{"formula": "rhombohedral Ba3S4Sb2Te2", "sg": "R-3m", "xc": "HISS+SOC", "theoretical lowest direct bandgap [eV]": 0.862}
{"formula": "rhombohedral HTaTe2", "sg": "R3m", "xc": "GW (G₀W₀@HSE06)", "theoretical lowest direct bandgap [eV]": 2.409}
{"formula": "wurtzite GaN", "sg": "P63mc", "case": "[0001], [1-100] shear strain component = +4.5%", "xc": "DFT-LDA", "theoretical lowest direct bandgap [eV]": 1.916, "lab value": "unstrained GaN (hexagonal, P63mc): band gap = 3.4 eV"}
{"formula": "tetragonal Ag4BrCl3", "sg": "I-42m", "case": "under uniaxial strain of +1.5% in the [001] direction, other dimensions fixed", "xc": "HISS", "theoretical lowest direct bandgap [eV]": 3.252}
{"formula": "tetragonal LiMoNaO4", "sg": "I-4", "xc": "r2SCAN meta-GGA", "theoretical lowest direct bandgap [eV]": 5.108}
{"formula": "monoclinic LaSe2", "sg": "P21/c", "xc": "EV93", "theoretical lowest direct bandgap [eV]": 1.016}
{"formula": "3R-MoSe2", "sg": "R3m", "case": "-0.8% uniaxial strain along [0001]", "xc": "GFN1-xTB (tight binding)", "remark": "doubtful: it relaxed to a cell whose proportions differ from the given one's by over 8%", "theoretical lowest direct bandgap [eV]": 1.196, "lab value": "unstrained MoSe2 (2H, P63/mmc): smallest direct gap = 1.6 eV"}
{"formula": "SiO2", "sg": "Cc", "case": "+1.6% biaxial strain in the (010) plane", "xc": "HSE06 hybrid DFT", "theoretical lowest direct bandgap [eV]": 7.428, "lab value": "unstrained SiO2 (P42/mnm): optical gap = 8.75 eV (single crystal, 290 K, optical absorption threshold)"}
{"formula": "tetragonal Ag2GaInSe4", "sg": "I-4", "xc": "HSE06 hybrid DFT", "theoretical lowest direct bandgap [eV]": 1.159, "lab value": "AgGa0.5In0.5Se2 (alloy, I-42d): band gap = 1.4 eV (optical transmission edge)"}
{"formula": "tetragonal AlCuIn4Se8", "sg": "P-42m", "xc": "HSE06 hybrid DFT", "theoretical lowest direct bandgap [eV]": 1.321}
{"formula": "K2MoO2S2", "sg": "C2/c", "xc": "MS0", "theoretical lowest direct bandgap [eV]": 2.689}
{"formula": "wurtzite MgTe", "case": "[11-20], [0001] shear strain component = +4.5%", "xc": "r2SCAN meta-GGA", "theoretical lowest direct bandgap [eV]": 3.050, "lab value": "unstrained MgTe (β, wurtzite, P63mc): band gap = 3.49 eV (direct)"}
{"formula": "monoclinic Pt2S7Sn2Te", "sg": "Cm", "xc": "HSE06 hybrid DFT", "theoretical lowest direct bandgap [eV]": 1.545}
{"formula": "monoclinic AlGa4InNP5", "sg": "Cm", "xc": "HSE06 hybrid DFT", "theoretical lowest direct bandgap [eV]": 0.931}
{"formula": "tetragonal MgSe", "sg": "P42/mnm", "xc": "DD-r2SCANH", "theoretical lowest direct bandgap [eV]": 4.488, "lab value": "MgSe (zincblende, F-43m): band gap = 4.0 eV"}
{"formula": "Rb2MgHgF6", "sg": "Fm-3m", "xc": "HSE06 hybrid DFT", "theoretical lowest direct bandgap [eV]": 4.933}
{"formula": "trigonal Al2InN3", "sg": "P3m1", "case": "at 1.5 GPa", "xc": "HSE06 hybrid DFT", "theoretical lowest direct bandgap [eV]": 2.347}
{"formula": "wolframite-type O4ScTa", "case": "under uniaxial strain of -3% in the [010] direction", "xc": "AK13", "theoretical lowest direct bandgap [eV]": 4.490}
{"formula": "cubic CaF6Sn", "sg": "Fm-3m", "xc": "HSE06 hybrid DFT", "theoretical lowest direct bandgap [eV]": 8.098}
{"formula": "orthorhombic Ca4MgTe5", "sg": "Immm", "xc": "HSE06 hybrid DFT", "theoretical lowest direct bandgap [eV]": 2.656}
{"formula": "trigonal S5Se5Sn2Ti3", "sg": "P3m1", "xc": "HSE06+D3(BJ)", "remark": "doubtful", "theoretical lowest direct bandgap [eV]": 0.596}
{"formula": "Ti4Pt4GeSi3", "sg": "I-42m", "xc": "r2SCAN50", "theoretical lowest direct bandgap [eV]": 3.701}
{"formula": "AlRhF6", "sg": "R-3", "case": "+1.5% uniaxial strain along [1-100]", "xc": "B3PW91", "theoretical lowest direct bandgap [eV]": 4.495}
{"formula": "LiNbO3-type O3TiZn", "case": "under uniaxial strain of -0.8% in the [1-100] direction", "xc": "HSE06 hybrid DFT", "theoretical lowest direct bandgap [eV]": 4.587, "lab value": "unstrained O3TiZn (R-3): band gap = 3.1 eV"}